When C<sub>18</sub>H<sub>10</sub>S<sub>4</sub> (space group P-1, triclinic) (at 8 GPa) is calculated with r²SCAN+D3(BJ), the orientationally averaged effective hole mass (harmonic average) is 0.595 m₀. When SrSiCl<sub>6</sub> (space group Fm-3m, cubic) is calculated with PBEsol (remark: doubtful), the orientationally averaged effective hole mass (harmonic average) is 2.082 m₀. We ran vdW-DF-C09 on MgCd3Te4 (space group R3m) and found that its orientationally averaged effective hole mass (harmonic average) is 0.209 m₀. When Zn<sub>6</sub>S<sub>5</sub>Se (space group P31m, trigonal) is calculated with PBEsol, the orientationally averaged effective hole mass (harmonic average) is 0.404 m₀. In experiments on unstrained SnSe (orthorhombic Pnma (layered, black-phosphorus-like)), the hole mass is 0.2 m_e (Shubnikov-de Haas oscillations). When orthorhombic tin monoselenide (space group Pnma, orthorhombic) (sheared by +2.25% between the [010] and [001] axes) is calculated with OFR2, the orientationally averaged effective hole mass (harmonic average) is 0.317 m₀. When Rb<sub>2</sub>NaNF<sub>6</sub> (space group Fm-3m, cubic) (fixed Cs<sub>2</sub>NaNF<sub>6</sub> cell) is calculated with r2SCAN (remark: doubtful), the orientationally averaged effective hole mass (harmonic average) is 7.231 m₀. We ran r2SCAN on Mg<sub>3</sub>HgSe<sub>4</sub> (space group Pmm2, orthorhombic) (remark: doubtful) and found that its orientationally averaged effective hole mass (harmonic average) is 0.743 m₀. When Rb<sub>2</sub>NbSeCl<sub>5</sub> (space group I4mm, tetragonal) is calculated with LDA (remark: doubtful), the orientationally averaged effective hole mass (harmonic average) is 1.545 m₀.